Calculated properties

formula & symmetry & system & measured & functional & remark & result \\
\hline
Zn2GeSe4 & I-42m & - & - & r²SCAN & - & formation energy -0.61 eV per atom \\
AgCd2InS4 & Pmn21 & temperature: 300 & - & Boltzmann equation in r2SCAN+rVV10 & - & mean lattice thermal conductivity at 300 K by the Boltzmann equation in r2SCAN 1.88 W/(m K); lattice thermal conductivity in its worst direction at 300 K by the Boltzmann equation in r2SCAN 1.80 W/(m K); ratio of the best direction's lattice thermal conductivity to the worst's at 300 K by the Boltzmann equation in r2SCAN 1.08; mean width of the phonons, as a share of their frequency, at 300 K by the Boltzmann equation in r2SCAN 1.98 %; share of the lattice thermal conductivity that is tunnelling between modes at 300 K by the Boltzmann equation in r2SCAN 6.20 % \\
Ba3Hf2O7 & I4/mmm & - & - & AMSET without the carriers' screening of phonons (r2SCAN's bands fitted to HSE06's, with spin-orbit coupling) & - & mobility of electrons at 900 K by AMSET 3 cm²/(V s); peak power factor with electrons at 900 K by AMSET 6.3 μW/(cm K²); Seebeck coefficient with 10¹⁹ electrons per cm³ at 900 K by AMSET -476 μV/K; peak figure of merit with electrons at 900 K for an assumed lattice 0.39; mobility of electrons at 900 K by AMSET along the second-best axis 4 cm²/(V s); rate at which polar phonons scatter electrons in the pure crystal at 900 K 703.0 per ps \\
Mg2CdZn2Te5 & C2 & temperature: 300 & - & r2SCAN+rVV10 & - & lattice thermal conductivity along c at 300 K by the Boltzmann equation in r2SCAN 6.37 W/(m K) \\
SrMg4Ni & Pmma & (101) surface, no spin & - & r²SCAN & - & work function 3.03 eV \\
Ti3Sn & Cmcm & - & - & r²SCAN & - & net magnetic moment 0.00 μB per atom \\
Ir5Pt & P4/mmm & - & - & the Boltzmann equation for a metal (r2SCAN, scaled by Ziman's formula, with PBEsol's spin-orbit correction) & - & phonon-limited resistivity at 77 K by Ziman's formula in r2SCAN, with any correction for spin-orbit coupling 1.59 μΩ cm \\
CaF2-type nickel disilicide & - & - & - & r²SCAN & - & width of the hyperbolic range of photon energy 0.00 eV; chroma C* 7; lightness L* 73; redness a* -1; yellowness b* -7; least plasma energy over polarisations 5.37 eV \\
Mg2NbN3 & P21/c & - & - & HSE & - & net magnetic moment 0.00 μB per atom \\
barium triselenide (BaSe3) & P-421m & (101) face & - & r2SCAN+rVV10 & - & ionization potential 4.78 eV \\
alpha-magnesium bismuthide & - & - & - & r²SCAN & - & volume 27.9 Å³ per atom \\
sodium orthostannate (Na4SnO4) & P-1 & - & volume 15.05 Å³/atom (293 K, diffraction) & r²SCAN & - & volume 14.8 Å³ per atom \\
Sr3ScCrO6 & R-3c & - & - & r2SCAN+U & without scattering by spins & lattice thermal conductivity along a at 300 K by the Boltzmann equation in r2SCAN+U 5.52 W/(m K); lattice thermal conductivity along b at 300 K by the Boltzmann equation in r2SCAN+U 5.52 W/(m K); lattice thermal conductivity along c at 300 K by the Boltzmann equation in r2SCAN+U 12.90 W/(m K); lattice thermal conductivity in its best direction at 300 K by the Boltzmann equation in r2SCAN+U 12.90 W/(m K); mean lattice thermal conductivity with one isotope of each element at 300 K by the Boltzmann equation in r2SCAN+U 8.02 W/(m K) \\
ZnAl4 & R-3m & - & - & r²SCAN & - & spin polarisation of the current, negative for the minority spin 0.00 %; lowest plasma frequency of any direction 10.49 eV; highest plasma frequency of any direction 10.68 eV; resistivity times mean free path 6.4 10⁻¹⁶ Ω m²; resistivity times mean free path, along the best axis 6.3 10⁻¹⁶ Ω m²; resistivity times mean free path, along the worst axis 6.7 10⁻¹⁶ Ω m² \\
TaSe & R-3m & - & - & r2SCAN+rVV10 & - & spin polarisation of the current, negative for the minority spin 0.00 %; root-mean-square Fermi velocity 2.50 10⁵ m/s; lowest plasma frequency of any direction 0.64 eV; resistivity times mean free path 46.1 10⁻¹⁶ Ω m²; resistivity times mean free path, along the best axis 32.7 10⁻¹⁶ Ω m²; resistivity times mean free path, along the worst axis 260.4 10⁻¹⁶ Ω m² \\
Sr3CuMnO6 & C2/c & - & - & r2SCAN+U & - & free path beyond which half of the heat is carried at 300 K by the Boltzmann equation in r2SCAN+U 40.7 nm; share of the heat-carrying phonons' scattering that is by four-phonon collisions at 300 K by the Boltzmann equation in r2SCAN+U 3.3 % \\
ZrSnO3(0001) surface & R-3 & - & - & r²SCAN & - & ionization potential 5.38 eV \\
Mg2ScO3 & Immm & - & - & linear response in r2SCAN & - & electron-phonon coupling λ 0.40 \\
NaInSe2 & R-3m & - & - & r2SCAN+rVV10 & - & shear modulus 29 GPa; Young's modulus 71 GPa \\
ordered Mg0.2Cd0.8S & I-4 & - & - & derived from AMSET without the carriers' screening of phonons (r2SCAN's bands fitted to HSE06's, with spin-orbit coupling), and from the phonons' Boltzmann equation (r2SCAN+rVV10) & - & peak figure of merit with holes at 900 K for the lattice scaled from 300 K 0.54 \\
Sc5SiSe4 & I4/m & - & - & r²SCAN & - & calculated band gap 0.00 eV \\
magnesium manganite (MgMn2O4) & I41/amd & - & MgMn2O4 (phase not stated): saturation moment per atom 0.029 μB (4.2 K, approximate) & r²SCAN & - & net magnetic moment 0.00 μB per atom \\
Sc2ZnS & R-3m & spin-orbit: if heavy & - & linear response in r2SCAN & - & electron-phonon coupling λ 0.45 \\
Cu2MnTe3 & Imm2 & - & - & r²SCAN & - & least plasma energy over polarisations 3.61 eV; ratio of the second-greatest to the greatest of the three principal plasma energies 0.88; share of sunlight that a flat surface absorbs 53 %; transmittance of daylight through a film 10 nm thick 66 %; plasmonic quality −ε1/ε2 at 633 nm 0.00; reflectance at 633 nm 16 % \\
Gd3CuO6 & P-1 & temperature: 300 & - & Boltzmann equation in r2SCAN+U & - & mean width of the phonons, as a share of their frequency, in r2SCAN+U at 300 K 2.8 %; share of the lattice thermal conductivity that is tunnelling between modes at 300 K by the Boltzmann equation in r2SCAN+U 13.85 % \\
Ca2GeS4(210) surface & Pnma & - & - & r²SCAN & - & surface energy 0.64 J/m² \\
AuCrSe2 & R-3m & - & - & r²SCAN & - & density 7.51 g/cm³; energy above competing phases -7 meV/atom; cohesive energy 3.55 eV/atom \\
Mg2HgTe3 & Imm2 & - & - & r2SCAN+rVV10 & - & net magnetic moment 0.00 μB per atom \\
Pr2Co2GaC & Immm & - & - & Meep, on r2SCAN & - & contrast of the mask's dense lines 94.3 %; mask's difference in best focus between two pitches 9.5 nm \\
AgMg2AlTe4(001) surface & I-42m & - & - & r2SCAN+rVV10 & - & surface energy 0.53 J/m² \\
LaScS3 & Pnma & - & - & HSE & - & calculated band gap 2.79 eV \\
Y4Te7 & C2/m & - & - & r2SCAN+rVV10 & - & volume 33.6 Å³ per atom \\